Calculated properties

AgCoF5 (space group C2/c) by PBE+U => maximum on-site magnetic moment 2.94 μB, magnetization 0.00 T, E(lowest non-FM order) − E(FM) -63 meV per magnetic atom
ScMgSi (space group No. 189) by r2SCAN => maximum on-site magnetic moment 0.39 μB, magnetization 0.18 T, modulus of the electron spin polarization P(EF) 11 %
Sr2MnP2 (space group P4/nmm) by r2SCAN => maximum on-site magnetic moment 3.83 μB, magnetization 0.00 T, modulus of the electron spin polarization P(EF) 0.0 %, E(lowest non-FM order) − E(FM) -307 meV per magnetic atom
SrZnOSe (space group R3m) by r2SCAN+rVV10 => volumetric mass density 5.01 g/cm3, cohesive energy per atom 4.31 eV atom⁻¹
BaPt2As2 (space group P21/m), no spin by r2SCAN => cell volume per atom 21.5 Å3/atom
BaCdTl (space group P-62m) by r2SCAN => cell volume per atom 33.0 Å3/atom
LaHfN2F (space group No. 74) by HSE06 => E_form -2.17 eV atom⁻¹
LiBeVO4 (space group I-4) by r2SCAN => net spin moment 0.00 μB per atom
MnNiAs (space group No. 189) by r2SCAN+rVV10 => maximum on-site magnetic moment 3.76 μB, magnetization 0.00 T, modulus of the electron spin polarization P(EF) 0.0 %, E(lowest non-FM order) − E(FM) -4.8 meV per magnetic atom
WICl (space group No. 1), non-spin-polarized by r2SCAN+rVV10 => cell volume per atom 27.6 Å3/atom
Ba2WCu2P4 (space group No. 134) by HSE06 => theoretical Eg (direct) 0.98 eV
KBrF6 (space group R-3) by PBE0 => cell volume per atom 20.5 Å3/atom
BaLa2CoS5 (space group I4/mcm) by r2SCAN => cell volume per atom 24.1 Å3/atom; vs experiment: volume 23.61 Å³/atom (diffraction)
Rb3Li2CrTe4 (space group No. 11) by r2SCAN => E_form -0.95 eV atom⁻¹
PtIn2 (space group No. 225) by PBE => volumetric mass density 10.38 g/cm3, ΔE vs. competing phases -36 meV per atom, cohesive energy per atom 3.86 eV atom⁻¹, total DOS at the Fermi energy 0.41 per eV per atom; vs experiment: density 10.94 g/cm³ (damiaoite, given as specific gravity)
LiClO4 (space group F-43m) by HSE06 => theoretical Eg (direct) 7.82 eV, volumetric mass density 1.51 g/cm3, ΔE vs. competing phases 108 meV per atom; vs experiment: LiClO4 (Pnma): density 2.429 g/cm³
C15 CaAl2 by PBE => net spin moment 0.00 μB per atom
PbFe2(AsO4)2(OH)2 (space group C2/m) by r2SCAN => maximum on-site magnetic moment 3.88 μB, magnetization 0.00 T, E(lowest non-FM order) − E(FM) -60 meV per magnetic atom
Ti2CuH2 (space group No. 139) by rev-vdW-DF2 => theoretical band gap 0.00 eV
GeAs (space group R3m) by optB86b-vdW => cell volume per atom 24.2 Å3/atom
Rb2AgAuI6 (space group No. 139) by r2SCAN+rVV10 => net spin moment 0.00 μB per atom
ThCr2Si2-type TlCo2S2 (space group No. 139) by r2SCAN => maximum on-site magnetic moment 2.17 μB, magnetization 0.00 T, modulus of the electron spin polarization P(EF) 0.0 %, E(lowest non-FM order) − E(FM) -8 meV per magnetic atom; vs experiment: ordered moment 0.82 μB (for Co, saturated moment per Co), net moment 0.328 μB/atom (from the saturation magnetisation)
LaRhN (space group No. 131) by r2SCAN => volumetric mass density 7.87 g/cm3, ΔE vs. competing phases 1 meV per atom, cohesive energy per atom 5.73 eV atom⁻¹, total DOS at the Fermi energy 0.31 per eV per atom
TiCoH3 (space group No. 63) by PBEsol (remark: the magnetic order is undecided) => net spin moment 0.07 μB per atom